First-principles data

| Formula | Space group | Case | Functional | Remark | Result | experimental value |
|---|---|---|---|---|---|---|
| ZrTiPbN₂ | Cmcm, no. 63 | with the lattice vectors of ZrTiPbO₂ | DFT-PBEsol | - | nearest-neighbor distance averaged over all atoms 2.223 Å; mean bond length between the N site and its 4 nearest neighbours 2.013 Å | - |
| BaIrGe | P4/nmm, no. 129 | -1.5% isotropic strain within the (001) plane | SevenNet-0 (machine-learned potential) | - | average volume per atom 29 A^3/atom | - |
| Ga₃N₂As | P3m1, no. 156 | - | DFT-PBEsol | - | lowest ω_opt(Γ) (< 0 if imaginary) 63.41 cm⁻¹ | - |
| LaScSe₂ | R3̄m, no. 166 | - | DFT-r2SCAN | - | average volume per atom 24 A^3/atom | - |
| ZrTaNbSi₆ | P2, no. 3 | - | SCAN+rVV10 | - | electronic density of states near the Fermi level (within about 0.2 eV) 0.211 states/eV per atom | - |
| Bi₃InS₆ | R3m, no. 160 | +4.5% (0001) biaxial strain, out-of-plane dimension fixed | DD-RSH-CAM+SOC | - | calculated direct gap E_g,dir 0.933 eV | - |
| GeSn₅C₂ | P3m1, no. 156 | - | DFT-r2SCAN | - | calculated band gap 0.0 eV | - |
| KRb₃Sr₄Bi₂As₂ | Imm2, no. 44 | - | DFT-HSE06 | - | ΔE_f -0.8 eV/atom | - |
| BaLa₂HfO₆ | R3, no. 146 | - | DFT-r2SCAN | - | lowest ω_opt(Γ) (< 0 if imaginary) 81.90 cm⁻¹; relative permittivity ε_r (electronic contribution, averaged over directions) 4.053; direction-averaged n(0) 2.013; optical anisotropy Δn (n_e − n_o) -0.064 | - |
| cubic CaSiO3 perovskite | Pm-3m | - | AFQMC | - | average volume per atom 9 A^3/atom | CaSiO3 (P-1): volume 12.18 Å³/atom (diffraction) |
| LaCd2SnGe | I4mm | - | PET-OMat-S (machine-learned potential) | - | lowest ω_opt(Γ) (< 0 if imaginary) 60.28 cm⁻¹ | - |
| AuAg₃ | P6̄m2, no. 187 | - | DFT-r2SCAN | - | electronic density of states near the Fermi level (within about 0.2 eV) 0.277 states/eV per atom; average Fermi velocity 13.22 10⁵ m/s; Drude plasma energy ħω_p averaged over directions 8.781 eV; ħω_p,ab 9.158 eV; Drude ħω_p (c-axis component) 7.974 eV; bulk resistivity × MFP, directional mean 8.909 10⁻¹⁶ Ω m² | - |
| BaSrGe4As4 | P2/m | - | vdW-DF3-opt1 | - | bulk modulus B 51 GPa | - |
| ScSnIO₆ | P312, no. 149 | - | MACE-MPA-0 (machine-learned potential) | - | ΔE_f -1.6 eV/atom | - |
| RhPtAl₂ | Cmmm, no. 65 | with the lattice vectors of RhNiAl₂ | optPBE-vdW | - | lowest ω_opt(Γ) (< 0 if imaginary) 105.8 cm⁻¹ | - |
| Mg₄Zn₂Te₃S₃ | P1, no. 1 | - | r²SCAN+D3(BJ)-ATM | - | average volume per atom 26 A^3/atom | - |
| AgAuSn₄Bi₆ | P1, no. 1 | - | PET-MAD-S 1.6 (machine-learned potential) | - | bulk modulus B 37 GPa | - |
| Sc₅Pd | C2/m, no. 12 | - | DFT-PBEsol | without LO-TO splitting | highest optical phonon frequency at Γ 237 cm⁻¹ | - |
| MnCo₃Ga₄ | P4/mmm, no. 123 | - | optB86b-vdW | - | electronic density of states near the Fermi level (within about 0.2 eV) 0.446 states/eV per atom; spin polarization near the Fermi level -1.29 %; max. atomic spin moment m_s 2.356 Bohr magnetons | - |
| CsHS (cesium hydrosulfide) | P2₁/m, no. 11 | - | r²SCAN+D3(BJ)-ATM | - | relative permittivity ε_r (electronic contribution, averaged over directions) 2.688; direction-averaged n(0) 1.640 | - |
| SnGe₂C | R3m, no. 160 | - | DFT (LDA) | - | second-order elastic constant C33 229.7 GPa; second-order elastic constant C44 56.15 GPa; Poisson's ratio (Voigt–Reuss–Hill average) 0.216; hardness (Vickers, empirical estimate) 10.25 GPa; polycrystalline longitudinal elastic wave velocity v_l 5.481 km s⁻¹; aggregate shear-wave velocity V_S 3.300 km s⁻¹ | - |
| Al₂Te₂S | P1, no. 1 | - | DFT-r2SCAN | - | static dielectric constant 9 | - |
| Ga₅Al₂P₃Sb₄ | R3m, no. 160 | -3% isotropic strain within the (0001) plane | DFT-r2SCAN | - | perpendicular strain ε_⊥ along the (0001) normal 1.417 % | - |
| Zn₂Si₂P₂SbAs | C2, no. 5 | - | DFT-PBEsol | - | polycrystalline longitudinal elastic wave velocity v_l 5.585 km s⁻¹; aggregate shear-wave velocity V_S 3.198 km s⁻¹; Debye temperature derived from elastic moduli 382.1 K | - |